gallium(III) selenide (Ga2Se3) (C2/m) / HSE06 / V/N: 31 Å³ per atom; vs observed: Ga2Se3 (Cc): volume 24.56 Å³/atom (diffraction)
bismuth oxytelluride (Bi2O2Te) (I4/mmm) / r2SCAN / net magnetic moment μ: 0.0 Bohr magnetons per atom
Mg1 Rh2 S4 (Fd-3m) / DD-r2SCANH with spin-orbit coupling / calculated band gap E_g: 1.9 eV
B4 P3 Si1 (P-43m) / r2SCAN / B_0: 161 GPa
sodium hexafluoroaluminate (Na3AlF6) (R3) / r2SCAN, for one domain at 0 K / absolute c-axis piezoelectric strain coefficient d_33: 24.6 pC/N
Be2(NH3)B4N4F4 (R3) / r2SCAN+rVV10 / V/N: 10 Å³ per atom
Hg2 Se5 (C2), temperature: 300 / Boltzmann equation in r2SCAN+rVV10 / κ_l,avg (300 K, phonon BTE, r2SCAN): 0.68 W/m-K / smallest principal value of the lattice thermal conductivity tensor at 300 K from the Boltzmann transport equation with r²SCAN: 0.62 W/m-K / max-to-min anisotropy ratio of the phonon thermal conductivity at 300 K from r²SCAN BTE calculations: 1.29 / average relative linewidth ⟨Γ/ω⟩ at 300 K from the r2SCAN phonon Boltzmann equation: 3.18 % / wave-like tunneling fraction of the lattice thermal conductivity at 300 K from the Boltzmann transport equation with r2SCAN: 18.06 %
Al3 In1 N4 (P-43m) / r2SCAN / E_form: -1.2 eV per atom
Co1 Ni4 Ta2 (C2/m) / PBEsol / calculated band gap E_g: 0.0 eV
O6 Rh1 Sb1 Sn1 (Cmmm) / r2SCAN / shear modulus of elasticity: 98 GPa / Young's modulus: 256 GPa
ZnVN2 (I-42d) / r2SCAN / ρ_calc: 5.25 g cm⁻³ / decomposition energy (negative if stable): 99 meV atom⁻¹ / cohesion energy: 4.62 eV per atom
Co4 Cu1 Ge5 Nb3 Ti2 (I-4m2) / r2SCAN / B_0: 175 GPa
Ru2ZnB (P-6m2) / r2SCAN / net magnetic moment μ: 0.0 Bohr magnetons per atom
Al1 Mo2 Si3 (P3_112) / r2SCAN / ρ_calc: 6.12 g cm⁻³ / decomposition energy (negative if stable): 0 meV atom⁻¹ / cohesion energy: 5.26 eV per atom / total DOS at the Fermi energy: 0.30 per eV per atom
Sb2OSe2 (C2/m) / r2SCAN, on the structure from HSE06+D3, of the electrons alone, at long wavelengths / n_r2SCAN: 3.384 / optical birefringence from the r2SCAN functional: 0.590
F1 O2 W1 (C2/c) / r2SCAN+U / MFP above which phonons contribute half of κ_L at 300 K from the Boltzmann transport equation with r²SCAN+U: 11.4 nm / relative weight of four-phonon processes in the scattering of heat-conducting phonons at 300 K (r2SCAN+U Boltzmann transport): 13.5 % / Δκ_lat/κ_lat on full isotopic enrichment of every element (r2SCAN+U, 300 K): 0.2 %
B6 Ca1 Cr1 Na2 P12 Re2 (Cm), temperature: 300 / r2SCAN / lattice contribution to the thermal conductivity at 300 K, maximized over direction (Boltzmann equation, r2SCAN functional): 23.47 W/m-K / r2SCAN-BTE orientationally averaged lattice thermal conductivity at 300 K in the isotopically pure limit: 16.94 W/m-K / fractional four-phonon contribution to the inverse lifetime of heat-carrying phonons at 300 K from Boltzmann transport theory at the r2SCAN level: 3.9 % / cutoff MFP giving half of the total lattice thermal conductivity at 300 K by the BTE with the r2SCAN meta-GGA: 86.1 nm / BTE-calculated LTC along the a axis at 300 K using r2SCAN: 23.47 W/m-K / lattice thermal conductivity along the b axis at 300 K (BTE, r2SCAN): 21.91 W/m-K
Zn3SbTe2 (P3m1) / r2SCAN+rVV10 / net transport spin polarization along the majority-spin direction: 0.00 % / root-mean-square Fermi speed ⟨v_F²⟩^(1/2): 5.28 10⁵ m/s / lowest intraband plasma frequency over all polarization directions: 1.92 eV / ρλ product: 34.6 10⁻¹⁶ Ω m² / ρ × λ (best axis): 27.4 10⁻¹⁶ Ω m² / resistivity scaling figure of merit ρ_0 × λ (worst axis): 72.4 10⁻¹⁶ Ω m²
Sc2MgAl5 (P4/mmm) / r2SCAN+rVV10 / E_form: -0.4 eV per atom
orthorhombic chromium monoboride / PBEsol / shear modulus of elasticity: 236 GPa / Young's modulus: 568 GPa
CsInSb4 (C2) / r2SCAN+rVV10 / net magnetic moment μ: 0.0 Bohr magnetons per atom
Po1 Sn1 (P2_13) / r2SCAN / ρ_calc: 7.48 g cm⁻³ / decomposition energy (negative if stable): 43 meV atom⁻¹ / cohesion energy: 2.81 eV per atom
Al1 Be1 O6 Sc1 Ti1 (Pna2_1) / r2SCAN / V/N: 10 Å³ per atom
Al1 As4 Cu1 Si2 (I-4), temperature: 300 / Boltzmann equation in r2SCAN / avg. lattice thermal conductivity (LTC) at 300 K with the r2SCAN meta-GGA: 31.0 W/m-K / smallest principal value of the lattice thermal conductivity tensor at 300 K from the Boltzmann transport equation with r²SCAN: 28.63 W/m-K / max-to-min anisotropy ratio of the phonon thermal conductivity at 300 K from r²SCAN BTE calculations: 1.13 / average relative linewidth ⟨Γ/ω⟩ at 300 K from the r2SCAN phonon Boltzmann equation: 0.48 % / wave-like tunneling fraction of the lattice thermal conductivity at 300 K from the Boltzmann transport equation with r2SCAN: 0.44 %